Sr3P4 (010) in Fdd2, film 8.6 angstroms in thickness by optB88-vdW -> electron affinity 2.36 eV
FeCoPt2 in Pmmm by EAM (force field) -> lowest optical phonon at the zone centre (negative if imaginary) 70.33 cm⁻¹
Ba2ZrSnO6 in P4/mmm by PBE0 -> computed widest gap near the Fermi level 5.686 eV, computed gap between filled and empty levels 5.686 eV [experimental value: BaZr0.5Sn0.5O3 (alloy, Pm-3m): band gap 4.2 eV (UV-vis diffuse reflectance at room temperature)]
ordered Hf0.5Zr0.5N (11-20) in P-6m2, film 7.9 angstroms in thickness by optB88-vdW -> work function 4.02 eV
BaZnAsF (100) in P4/nmm, film 4.2 angstroms in thickness by PBEsol -> mean distance to the nearest neighbour 2.494 Å, distance between the film's outermost nuclei 2.760 Å, shortest distance between two atoms 2.465 Å
Bi3SbS2Te4 in Cm by SevenNet-0+D3(BJ) (machine-learned potential) -> bulk modulus 42 GPa
HfVSi in P4/nmm by r2SCAN+rVV10 -> density of states within about 0.2 eV of the Fermi level 0.405 states/eV per atom
Zr2IrAuSn2 in R3m, substitutional iron on the iridium site (Fe_Ir), 1 of 4 replaced by optB88-vdW -> computed widest gap near the Fermi level 0.912 eV, computed gap between filled and empty levels 0.000 eV